Calculated properties

r2SCAN predicts that PaGeTe [I4/mmm] has a shear modulus of 53 GPa and a Young's modulus of 130 GPa.
HSE06 gives Al15Ti8NbO40 [Pm] a formation energy of -3.1 eV/atom.
r2SCAN gives the (102) surface of Hf10C6As5 [P2/m] a surface energy of 1.4 J/m2.
r2SCAN gives Hf11Ti35BeAl [Pm] a density of 6.96 g/cm³, an energy above competing phases of 67 meV/atom, a cohesive energy of 5.00 eV/atom and a states at Fermi level of 0.90 per eV per atom.
r2SCAN gives Zr4TaC5 [I4/m] a bulk modulus of 252 GPa.
r2SCAN+rVV10 gives SnOF2 [Pnma] a bulk modulus of 35 GPa.
r2SCAN predicts that IrCuBe4 [F-43m] has a bulk modulus of 190 GPa.
r2SCANh gives KLiMnAs2O6 [P21] a largest atomic moment of 4.05 μB, a magnetisation of 0.00 T and a lead of parallel spins over the best other order of -3 meV per magnetic atom.
HSE06 predicts that K2CuGaAs2 [P42/m] has a theoretical band gap of 1.7 eV.
r2SCAN predicts that Ni(IO3)2 [P3] has a shear modulus of 26 GPa and a Young's modulus of 64 GPa.
r2SCAN gives perovskite SrHfS3 [Pnma] a formation energy of -2.1 eV/atom.
r2SCAN predicts that Ni21Ga2B6 [Fm-3m] (remark: the magnetic order is undecided) has a largest atomic moment of 0.70 μB, a magnetisation of 0.08 T, a size of the spin polarisation at Fermi level of 34 % and a lead of parallel spins over the best other order of 14 meV per magnetic atom.
r2SCAN+rVV10 gives SrPdCu [Imma] an elongation of the equilibrium shape of 1.05, a flatness of the equilibrium shape of 1.01, a share of the equilibrium shape on its main form of face of 18 %, a mean surface energy of the equilibrium shape of 0.96 J/m², a formation energy of a 5 nm particle of -0.213 eV per atom and a sphericity of the equilibrium shape of 0.97.
r2SCAN+rVV10 predicts that the (100) Y4PoTe5 surface [Fdd2] has an ionization potential of 5.1 eV.
HSE06 predicts that Zn3Al6SiP4Se8 [P2] has a theoretical least direct gap of 2.76 eV and a theoretical band gap with spin-orbit coupling of 2.68 eV.
r2SCAN gives YTi3O6 [P-1] a volume of 12 Å³/atom.
HSE06 predicts that AgAl5Se4S4 [F-43m] has a theoretical least direct gap of 1.08 eV, a theoretical band gap with spin-orbit coupling of 0.98 eV, a density of 4.05 g/cm³ and an energy above competing phases of 122 meV/atom.
r2SCAN predicts that the (110) surface of Sr4Zn3Si3O13 [P-43n] (remark: may be polar) has a surface energy of 1.2 J/m2.
r2SCAN predicts that V_{O} (q = 0) in CuAl3O6 [Cm] has a change of the net moment by a vacancy of 1.73 μB.
r2SCAN predicts that o-Fe3B has an elongation of the equilibrium shape of 1.02, a flatness of the equilibrium shape of 1.02, a mean surface energy of the equilibrium shape of 2.68 J/m², a formation energy of a 5 nm particle of 0.046 eV per atom and a sphericity of the equilibrium shape of 0.97.
HSE06 predicts that ZnCN2 [R-3m] has a theoretical least direct gap of 4.72 eV and a density of 4.07 g/cm³.
r2SCAN+rVV10 gives the (101) InSeCl surface [P21/c] a surface energy of 0.2 J/m2.
r2SCAN predicts that Ir4SnSb3 [Pmm2] has a formation energy of -0.3 eV/atom.
r2SCAN predicts that Ca6PtGa2 [P-62m] (remark: the magnetic order is undecided) has a magnetic moment of 0.1 μB/atom.
HSEsol predicts that Cu12Cd6ThGe5Te24 [C2] has a theoretical band gap of 0.7 eV.
HSE06 gives RbSiF5 [P212121] a theoretical band gap of 9.8 eV.
r2SCAN predicts that V_{Ni} (q = 0) in Hf3TaNi4InSn3 [P-42m] (nickel-rich environment) has a formation energy of 2.6 eV.
When Si (Fd-3m) is measured, the shear modulus is 63.7 GPa (300 K) and the Young's modulus is 163 GPa (single crystal, listed for {111} crack plane). r2SCAN predicts that Si [C2/m] has a shear modulus of 54 GPa and a Young's modulus of 134 GPa.
r2SCAN predicts that Nb2W4Ni6P11S2 [R3m] (no spin) has a density of 7.83 g/cm³, a cohesive energy of 5.26 eV/atom and a states at Fermi level of 0.372 per eV per atom.
HSE06 predicts that Ba7Ti4O15 [I4/mmm] has a theoretical band gap of 3.2 eV.
As measured, TeO2 (Pbca) has a volume of 15.36 Å³/atom (diffraction). HSE06+D3 gives beta-TeO2 a volume of 15 Å³/atom.
HSE06 predicts that MgSb2S4 [Pnma] has a theoretical band gap of 2.0 eV.